Simulation summary

crystal; symmetry; case; theory; cell volume per atom [Å³/atom]; lab value
HfZrCN; R3m, rhombohedral; -2.4% (0001) biaxial strain; PBEsol; 12; -
TiWO5; I4mm, tetragonal; -; LDA; 17; -
LaAu3SiAl; P2/m, monoclinic; -1.5% strain applied along the [100] axis; PBEsol; 19; -
LiCuFBr; R3m, rhombohedral; -; PBE; 18; -
wurtzite CdSe; P63mc; -; PBEsol; 28; volume 28.05 Å³/atom (diffraction)
Sc5InN6; C2/m; +1.6% biaxial strain in the (001) plane; PBE; 12; -
beta-BiI; -; +1.5% (001) biaxial strain; revPBE+D3; 42; unstrained BiI (C2/m): volume 39.78 Å³/atom (diffraction)
Sc2YN3; P-3m1, trigonal; -; PBEsol; 12; -